Simulation summary

Task: estimate the r²SCAN+rVV10 result for monoclinic CsTlF$_2$ (cesium thallium fluoride) [C2/c, #15].
Answer: volume 24 Å³/atom

Task: estimate the r2SCAN meta-GGA result for hexagonal Li-Yb-Mg-Sn compound Li$_2$Yb$_3$MgSn$_3$ [P-6m2, #187].
Answer: volume 24 Å³/atom

Task: estimate the r²SCAN+D4 result for monoclinic SbBrF$_2$ [P2$_1$/c, #14].
Answer: volume 21 Å³/atom

Task: estimate the r²SCAN+rVV10 result for monoclinic PbU$_2$O$_4$Br$_4$ [C2/m, #12].
Answer: volume 25 Å³/atom

Q: What does r²SCAN+rVV10 give for rhombohedral TlSn$_2$IrS$_6$ (thallium tin iridium sulfide) [R-3, #148]?
A: The volume is 26 Å³/atom.

Q: What does r²SCAN+rVV10 give for orthorhombic Fe$_3$Se$_4$Br [Pmn2$_1$, #31]?
A: The volume is 23 Å³/atom.

Q: What does vdW-DF-cx give for ThNI [P4/nmm]?
A: The volume is 25 Å³/atom.

Task: estimate the r²SCAN+rVV10 result for monoclinic CoICl [Cc, #9].
Answer: volume 30 Å³/atom

Q: What does r2SCAN meta-GGA give for NaThReH6 [F-43m]?
A: The volume is 10 Å³/atom.

Q: What does DFT (PBE) give for SmOCl [P4/nmm]?
A: The volume is 18 Å³/atom.
Measurements on SmOCl (P4/nmm) find a volume of 17.76 Å³/atom (diffraction).

Task: estimate the r2SCAN meta-GGA result for MgAlF5 [Immm].
Answer: volume 11 Å³/atom

Task: estimate the r²SCAN+U result for Gd2Mg2W3O14 [C2].
Answer: volume 12 Å³/atom

Q: What does r²SCAN+rVV10 give for tetragonal PbMgBr$_4$ (lead magnesium bromide) [I4$_1$/a, #88]?
A: The volume is 30 Å³/atom.

Task: estimate the r2SCAN meta-GGA result for N₅PuU₄ [Cm].
Answer: volume 15 Å³/atom

Q: What does r2SCAN meta-GGA give for cubic Lu$_3$Ni$_6$Si$_2$ (lutetium nickel silicide) [Im-3m, #229]?
A: The volume is 14 Å³/atom.

Task: estimate the r²SCAN+U result for Li3Fe5Mo2O10 [P-1].
Answer: volume 10 Å³/atom

Q: What does r2SCAN meta-GGA give for TaCoP [Pnma]?
A: The volume is 13 Å³/atom.

Task: estimate the r2SCAN meta-GGA result for tetragonal MnNi$_6$AlH (manganese nickel aluminum hydride) [P4mm, #99].
Answer: volume 10 Å³/atom

Q: What does DFT (PBE) give for tetragonal Mn$_3$RuN (manganese ruthenium nitride) [P-4m2, #115]?
A: The volume is 11 Å³/atom.

Task: estimate the DFT (PBE) result for orthorhombic Li$_2$Os$_3$B$_2$ (lithium osmium boride) [Pbam, #55].
Answer: volume 11 Å³/atom

Q: What does r²SCAN+rVV10 give for trigonal potassium nickel(IV) periodate [P312, #149]?
A: The volume is 14 Å³/atom.

Task: estimate the r2SCAN meta-GGA result for monoclinic LiBC$_2$N$_4$ [Pc, #7].
Answer: volume 6 Å³/atom

Task: estimate the DFT (PBE) result for hexagonal YAgGe (yttrium silver germanide) [P6$_3$mc, #186].
Answer: volume 21 Å³/atom

Q: What does r2SCAN meta-GGA give for orthorhombic Mg-Rh-In compound MgRhIn$_2$ [Cmcm, #63]?
A: The volume is 20 Å³/atom.

Q: What does r²SCAN+U+rVV10 give for cubic RbMnFeCl$_6$ (rubidium manganese iron chloride) [F-43m, #216]?
A: The volume is 26 Å³/atom.

Q: What does r2SCAN meta-GGA give for NbV6Os [Pm-3]?
A: The volume is 14 Å³/atom.

Task: estimate the DFT (PBE) result for NdPt [Cmcm].
Answer: volume 24 Å³/atom
As measured, it has a volume of 23.51 Å³/atom (diffraction).

Task: estimate the DFT (PBEsol) result for cubic palladium monohydride [Fm-3m, #225].
Answer: volume 8 Å³/atom
When it is measured, the volume is 8.12 Å³/atom (diffraction).

Q: What does r2SCAN meta-GGA give for NdCu2Ge2 [I4/mmm]?
A: The volume is 17 Å³/atom.

Q: What does r²SCAN+rVV10 give for trigonal RbAu$_3$S$_2$ (rubidium gold sulfide) [P-3m1, #164]?
A: The volume is 26 Å³/atom.

Q: What does DFT (PBE) give for hexagonal Sc$_3$Zr$_2$Sn$_3$B (scandium zirconium tin boride) [P6$_3$/mcm, #193]?
A: The volume is 21 Å³/atom.

Task: estimate the DFT (PBE) result for tetragonal La$_4$Pb$_2$Br (lanthanum lead bromide) [I-42d, #122].
Answer: volume 33 Å³/atom